DFT results

[DFT (PBE)] Pb2SiGeC4 in P3m1, superlattice with a 1 + 1 repeat: density = 7.867 g/cm³, mean distance to the nearest neighbour = 2.027 Å, lattice constant a = 3.454 Å, lattice constant c = 11.51 Å, mean distance from Si to its 4 nearest neighbours = 2.017 Å, mean distance from Ge to its 4 nearest neighbours = 2.055 Å
[r2SCAN meta-GGA] HfZrS2SeTe in Pm, 2 + 2 superlattice: density of states within about 0.4 eV of the Fermi level = 0.165 states/eV per atom
[MACE-MPA-0+D3(BJ) (machine-learned potential)] Bi2Te3, nanosheet, 180°-twisted bilayer, Te-on-Te stacking: binding energy of the two layers = 0.261 J/m²
[WC] beta-Mg3As2 in P-3m1: volume = 21.1 Å³ per atom [experiment: Mg3As2 (Pn-3m): volume 22.70 Å³/atom (diffraction)]
[PBE+D3(BJ)] HfSTe, nanosheet, parallel-stacked bilayer, S on top of S (remark: doubtful): work function = 4.63 eV
[PBEsol+D3] ordered Si0.5Ge0.5C3 in P-4m2, superlattice with a 1 + 1 repeat: energy of formation = 0.63 eV per atom
[DFT (PBE)] Pt4GeSi3 in Pm: energy of formation = -0.62 eV per atom
[DFT (PBE)] Co2Ni2CuPd in P3m1, 1 + 1 superlattice: net moment = 0.83 μB per atom
[r2SCAN meta-GGA] BiAg2Li4Sb in P-4m2, superlattice with a 1 + 1 repeat: energy of formation = -0.44 eV per atom
[DFT (PBEsol)] Sn4Cu2AuPd in Pmm2, superlattice with a 2 + 2 repeat: volume = 19.8 Å³ per atom
[PBEsol+D3(BJ)] MgSn2I3Br3 in P-31m, 2 + 2 superlattice: computed band gap = 1.37 eV
[DFT (PBEsol)] InBr in Cmcm: mean electron mass = 0.19 electron masses
[PBE+D3(BJ)] HfSeTe, nanosheet, parallel-stacked bilayer, Te on top of Te: lattice constant a = 3.803 Å, mean distance to the nearest neighbour = 2.737 Å, height between the outermost atoms = 9.774 Å, spacing of the two layers' centres = 6.394 Å
[PBE+D3(BJ)] GaTlSeTe, nanosheet, untwisted bilayer, Te facing a hollow of the other layer: binding energy of the two layers = 0.337 J/m²
[PBEsol+D3(BJ)] Ag2Se in Fm-3m: energy of formation = 0.08 eV per atom [experiment: Ag2Se (P212121): formation enthalpy -9 kcal/mol (298 K)]
[DFT (PBEsol)] Al2NiCo in P4/mmm: net moment = 0.12 μB per atom
[HSEsol] InGaAl2P4 in Pm, 2 + 2 superlattice: computed band gap = 1.94 eV
[DFT (PBEsol)] HfTiPd2Cd2Zn2 in Pmm2, 2 + 2 superlattice: mean distance from Hf to its 12 nearest neighbours = 2.914 Å
[PBEsol+SOC] CdZnMg2Te4 in P-4m2, superlattice with a 1 + 1 repeat: hole mass (harmonic mean over directions) = 0.236 m_e
[optB88-vdW] BiAuBa in P63/mmc: computed band gap = 0.00 eV
[DFT (PBEsol)] B2 MgLi in Pm-3m: volume = 20.0 Å³ per atom
[optB88-vdW] ZrS2, nanosheet, bilayer, 0° twist, S over deeper-lying S: electron affinity = 5.72 eV
[DFT (PBE)] LaSiGe in I-4m2, superlattice with a 1 + 1 repeat: volume = 23.1 Å³ per atom
[revPBE] VTaCN in Pmn21, superlattice with a 1 + 1 repeat: density of states within about 0.4 eV of the Fermi level = 0.607 states/eV per atom
[HSE06@PBE] Bi2Te2S, nanosheet, bilayer, one layer rotated by 180°, Te directly above S: computed smallest direct gap = 1.110 eV
[WC] SnGaCu6 in P-3m1, superlattice with a 2 + 2 repeat: density of states within about 0.4 eV of the Fermi level = 0.286 states/eV per atom
[SevenNet-l3i5+D3(BJ) (machine-learned potential)] InS, nanosheet, parallel-stacked bilayer, S on top of S: binding energy of the two layers = 0.180 J/m²
[DFT (PBE)] NbYO4 in P21: mean electron mass = 2.05 electron masses
[r2SCAN meta-GGA] Ag2La in P6/mmm: volume = 24.7 Å³ per atom
[DFT-LDA] SnSTe, sheet, two layers, parallel, Te over Sn: density of states within about 0.2 eV of the Fermi level = 0.356 states/eV per atom
[DFT (PBEsol)] Sn2NiCoCu4 in C2/m, superlattice with a 2 + 2 repeat (remark: doubtful): net moment = 0.04 μB per atom
[PET-OMat-S (machine-learned potential)] MnCoPt2Pd2Ni2 in Pmmm, 1 + 1 superlattice: shear modulus (Hill average) = 79.36 GPa, Young's modulus (Hill average) = 205.3 GPa, Poisson's ratio (Hill average) = 0.293, longitudinal speed of sound in a polycrystal = 4.622 km/s, transverse speed of sound in a polycrystal = 2.500 km/s, elastic Debye temperature = 347.7 K